First-principles data

PBE0 predicts that defect chalcopyrite cadmium gallium selenide (No. 82) has a computed smallest direct gap of 3.077 eV. In experiments on CdGa2Se4 (I-4), the smallest direct gap is 2.43 eV (optical absorption).
GW (G0W0@PBE) predicts that wurtzite GaN (P63mc) has a computed smallest direct gap of 3.120 eV. As measured, it has a band gap of 3.39 eV (wurtzite, 298 K).
HSE06@PBE gives calcium cyanamide (No. 166) (using the CdCN2 cell parameters) a computed smallest direct gap of 5.792 eV.
GW (G0W0@PBE) predicts that ScYN2 (R3m) has a computed smallest direct gap of 3.085 eV.
HSE06@PBE gives BeZnSeTe (No. 160) (+2% uniaxial strain parallel to [0001]) a computed smallest direct gap of 2.262 eV.
PBE0 gives cubic CsCdCl3 (Pm-3m) (at 1.5 GPa) a computed smallest direct gap of 4.257 eV. Experimentally, CsCdCl3 (P63/mmc) at ambient pressure has an optical gap of 4.75 eV (optical absorption).
HSE06 gives Na2O (Fm-3m) a computed smallest direct gap of 3.400 eV.
HSE06@PBE predicts that B1 sodium iodide (pressurized to 1 GPa) has a computed smallest direct gap of 4.822 eV. In the lab, NaI (Fm-3m) at ambient pressure shows a band gap of 5.9 eV.
LDA (VWN) gives RbYS2 (No. 166) ((0001) biaxial strain, ε = -0.8%) a computed smallest direct gap of 2.681 eV.
GW (G0W0@PBEsol) predicts that cubic lithium antimonide (-0.8% uniaxial strain parallel to [110]) has a computed smallest direct gap of 3.242 eV. Experiment gives Li3Sb (Fm-3m) a smallest direct gap of 3.1 eV (film, optical).
HSE06 predicts that Nowotny–Juza lithium zinc phosphide (pressurized to 6 GPa) has a computed smallest direct gap of 3.064 eV.
LDA gives zinc-blende boron nitride (under biaxial strain of +2% in the (111) plane, other dimensions fixed) a computed smallest direct gap of 8.424 eV. When BN (hexagonal (layered), P63/mmc) is measured, the smallest direct gap is 6.42 eV (film, 300 K, photocurrent excitation spectroscopy).